orthorhombic indium orthovanadate by DFT-LDA => volume 13.1 Å³ per atom [expt.: volume 13.53 Å³/atom (diffraction)]
alpha-niobium subcarbide (space group Pnma) by DFT-LDA => volume 13.5 Å³ per atom
defect chalcopyrite mercury gallium sulfide by HSE06 hybrid DFT => volume 23.1 Å³ per atom [expt.: volume 22.21 Å³/atom (diffraction)]
caesium carbonate (Cs2CO3) (space group P21/c) by optB86b-vdW => volume 20.6 Å³ per atom [expt.: volume 21.21 Å³/atom (diffraction)]
NdN (space group Fm-3m) by BLYP => volume 17.9 Å³ per atom [expt.: volume 16.87 Å³/atom (diffraction)]
M'-YTaO4 (space group P2/c) by rev-vdW-DF2 => volume 12.3 Å³ per atom [expt.: volume 12.21 Å³/atom (diffraction)]
pentatitanium trisilicide (Ti5Si3) (space group P63/mcm) by B3LYP => volume 15.6 Å³ per atom [expt.: volume 15.57 Å³/atom (diffraction)]
thallium vanadium sulfide (Tl3VS4) (space group I-43m) by PBE0 => volume 27.8 Å³ per atom [expt.: volume 26.41 Å³/atom (diffraction)]